Simulation summary

formula, space group, case, experiment, theory, remark, result
Cs2TiF6(110) slab, Fm-3m, 6.4 Å film, -, HSE06, -, surface energy 0.1 J/m2
MnFe2Ni, P4mm, "Al at the Ni position, 1 in 9", -, r2SCAN, doubtful: it includes the strain energy of another functional's geometry, substitution energy -1.2 eV
HfAuIn, P-6m2, "Ag at the Au position, 1 in 12", -, OFR2, doubtful, density of states within about 0.4 eV of the Fermi level 0.484 states/eV per atom
LaAuAs, P6_3/mmc, "Si at the As position, 1 in 8", -, r²SCAN+SOC, -, substitution energy 0.1 eV
ScGaAlInN4, Pm, -, -, RPA@r²SCAN, -, formation energy -0.9 eV/atom
Ag3PTe4, Pmn21, "Br substituting for Te (site 3 of 3), 6.25% Br", -, r2SCAN, -, lattice constant a 8.766 Å; lattice constant b 7.627 Å; lattice constant c 7.267 Å; mean distance from the doped site to its 4 nearest neighbours 2.946 Å; change in volume per atom -0.223 %
LaPd2Sn2(010) slab, C2/m, 6.8 Å film, -, r²SCAN+SOC, -, work function 4.0 eV
Sc2ZnGa, -, "(110) film, about 9 Å thick, with Al for the outermost Ga", -, GAM, -, theoretical band gap 0.0 eV
CaAgZn4, F-43m, "Sc at the Ca position, 1 in 4", -, WC, -, density of states within about 0.4 eV of the Fermi level 0.413 states/eV per atom
SrRhCoO6, P312, "neutral Rh self-interstitial, 27-atom cell", -, r2SCAN, "doubtful: the average over energy may be far from the value at the Fermi level itself, and can even change the other way", density of states within about 0.4 eV of the Fermi level 0.470 states/eV per atom; spin polarisation near the Fermi level -33.68 %
Y2PtAl, P4/mmm, "(110) surface, 12.5 Å film", -, SG4, -, work function 3.5 eV
Ba2BiTaO6, R-3, "Mo substituting for Bi, 1 in 4", "Ba2BiTaO6 (R-3): band gap = 3.2 eV (film, 40 nm, optical absorption)", HSE06, -, theoretical widest gap near the Fermi level 2.935 eV; theoretical gap between filled and empty levels 2.935 eV; net spin moment of the cell 3 μB; largest spin moment on one atom 2.454 μB
full-Heusler NbNi2Sn(110) slab, -, 13.0 Å film, -, PBEsol, -, density of states within about 0.2 eV of the Fermi level 0.586 states/eV per atom
TiTa5Pt2, P-4m2, -, -, HSE06, -, density of states within about 0.4 eV of the Fermi level 0.610 states/eV per atom
ordered PbS0.75Se0.25(010) slab, P2_1/m, 8.4 Å film, -, HSE06, -, mean distance to the nearest neighbour 2.741 Å; distance between the film's outermost nuclei 6.524 Å; shortest distance between two atoms 2.715 Å
LaYLu2O6, Pmn2_1, -, -, r2SCAN, doubtful: it includes the strain energy of another functional's geometry, formation energy -3.8 eV/atom
In2Ga2Te5S, Cm, -, -, HSE06+D3(BJ), -, onset of strong absorption (10 per μm) 2.009 eV; reflectance at 589 nm 35.09 %; refractive index at 589 nm 3.809; extinction coefficient at 589 nm 0.588; refractive index at 193 nm 1.680; extinction coefficient at 193 nm 2.405
GeSe2, Fdd2, "Be at the Ge position (site 2 of 2), 1 in 12", -, PBEsol, -, substitution energy 0.4 eV
elpasolite Rb2NaCrF6, -, -, -, r2SCAN, -, net magnetic moment 0.3 μB/atom
Rb2Na4AsP, Pmm2, -, -, r2SCAN, -, bulk modulus 16 GPa
Mn2Rh6B, Fm-3m, "neutral missing B atom, 36-atom cell", -, r2SCAN, -, density of states within about 0.4 eV of the Fermi level 1.043 states/eV per atom; spin polarisation near the Fermi level 28.17 %; largest spin moment on one atom 4.144 μB
TiNi3Al6, Amm2, -, -, r2SCAN, -, formation energy -0.4 eV/atom
Mn2Fe3, C2/m, "(100) surface, 11.5 Å film", -, MEAM (force field), -, surface energy 1.9 J/m2
CrIr2Rh, Amm2, "neutral interstitial H atom, 32-atom cell", -, PBEsol, -, density of states within about 0.4 eV of the Fermi level 0.886 states/eV per atom; spin polarisation near the Fermi level 16.25 %; net spin moment of the cell 3.208 μB; largest spin moment on one atom 0.696 μB
Ba3FeSn2O9, P-3m1, -, -, HSE06, -, density of states within about 0.4 eV of the Fermi level 0.081 states/eV per atom; spin polarisation near the Fermi level 98.47 %; largest spin moment on one atom 3.789 μB
Sc4AsS4, I4/m, "Ga at the As position, 1 in 4", -, LDA, -, density of states within about 0.4 eV of the Fermi level 0.381 states/eV per atom
corundum-type V2O3, R-3c, "Pb substituting for V, 1 in 16", -, PBEsol, doubtful, density of states within about 0.4 eV of the Fermi level 0.674 states/eV per atom; spin polarisation near the Fermi level 35.45 %; largest spin moment on one atom 1.338 μB
trirutile-type MgBi2O6(001) slab, -, 9.8 Å film, "bulk MgBi2O6 (P42/mnm): band gap = 1.8 eV (powder, optical band gap)", HISS+SOC, -, theoretical band gap 2.8 eV
Ru2NiCuAl4, I4mm, "(100) surface, 10.0 Å film", -, HSE06, -, density of states within about 0.2 eV of the Fermi level 0.386 states/eV per atom
BaAg3Sb2, C2/m, "(110) surface, 13.2 Å film", -, LDA, -, work function 3.4 eV
CrSbS3, Pnma, "(001) surface, 12.5 Å film", -, r2SCAN, -, largest spin moment on one atom 2.936 μB
NbVO5, Pnma, "H at the O position (site 3 of 4), 1 in 20", -, mBEEF, doubtful: it includes the strain energy of another functional's geometry, substitution energy 4.2 eV